First-principles data

mBEEF gives cubic SnInNiPd in F$\bar{4}$3m, cubic a mean density of states in a window of roughly ±0.2 eV centred on E$_{F}$ of 0.283 states/eV per atom and an average Fermi velocity of 9.271 10⁵ m/s.

Measurements on VAu4 (I4/m) find an ordered moment of 1 μB (for V, pulsed-field magnetization). AM05 gives VAu4 in I4/m (remark: not the ground state) a mean density of states in a window of roughly ±0.2 eV centred on E$_{F}$ of 0.996 states/eV per atom, a DOS spin polarization near E$_{F}$ of 71.57 % and a maximum site-projected spin moment of 1.763 μB.

hybrid DFT (HSE06) predicts that cubic GaLi$_{3}$ in Fm$\bar{3}$m, cubic ((110) plane strained biaxially by -2.4%) has a mean density of states in a window of roughly ±0.2 eV centred on E$_{F}$ of 0.331 states/eV per atom, an average Fermi velocity of 9.612 10⁵ m/s, an E$_{strain}$ of 3.615 meV per atom and an average in-plane normal stress (+ tensile, − compressive) of -1.800 GPa.

DFT (PBEsol) gives CaPd5Si in P4/mmm a mean density of states in a window of roughly ±0.2 eV centred on E$_{F}$ of 0.336 states/eV per atom, a shear modulus (VRH average) of 49.73 GPa, an aggregate Young's modulus Y (VRH) of 133.4 GPa, a C$_{11}$ of 190.5 GPa, a C$_{12}$ of 131.4 GPa and a C$_{13}$ of 105.7 GPa.

DFT (PBEsol) gives Sc2Cu2C in R-3m (on the lattice of Sc2Ag2C) a mean density of states in a window of roughly ±0.2 eV centred on E$_{F}$ of 0.486 states/eV per atom, an intraband plasma frequency ω$_{p}$ (isotropic average) of 3.087 eV, an ω$_{p}$ (basal plane) of 3.521 eV, a ħω_p,c of 1.946 eV, an orientationally averaged ρλ figure of merit of 19.20 10⁻¹⁶ Ω m² and an ab-plane ρ × λ of 15.17 10⁻¹⁶ Ω m².

hybrid DFT (HSE06) gives orthorhombic Sc$_{4}$PSb$_{3}$ in Cmmm, orthorhombic a mean density of states in a window of roughly ±0.2 eV centred on E$_{F}$ of 0.101 states/eV per atom.

In the lab, FeNi3 (Pm-3m) shows an ordered moment of 2.97 μB (Cu3Au type, for Fe, ordered, neutron diffraction). HISS gives L12 FeNi$_{3}$ in Pm$\bar{3}$m, cubic a mean density of states in a window of roughly ±0.2 eV centred on E$_{F}$ of 0.144 states/eV per atom, a DOS spin polarization near E$_{F}$ of 74.77 % and a maximum site-projected spin moment of 3.638 μB.

hybrid DFT (HSE06) predicts that rhombohedral In$_{3}$B$_{2}$P$_{2}$Sb$_{3}$ in R3m, rhombohedral has a mean density of states in a window of roughly ±0.2 eV centred on E$_{F}$ of 0.107 states/eV per atom.

LDA+SOC predicts that rhombohedral InAu$_{3}$Sc$_{4}$ in R$\bar{3}$m, rhombohedral has a mean density of states in a window of roughly ±0.2 eV centred on E$_{F}$ of 0.847 states/eV per atom.

hybrid DFT (HSE06) predicts that rhombohedral CdCN$_{2}$ (cadmium cyanamide) in R$\bar{3}$m, rhombohedral has a mean density of states in a window of roughly ±0.2 eV centred on E$_{F}$ of 0.063 states/eV per atom.

HISS+SOC predicts that tetragonal ScLaSe$_{2}$ in P4/mmm, tetragonal has a mean density of states in a window of roughly ±0.2 eV centred on E$_{F}$ of 0.561 states/eV per atom and an average Fermi velocity of 6.736 10⁵ m/s.

DFT (PBEsol) gives Cu3AuAl4 in P4/mmm a mean density of states in a window of roughly ±0.2 eV centred on E$_{F}$ of 0.309 states/eV per atom.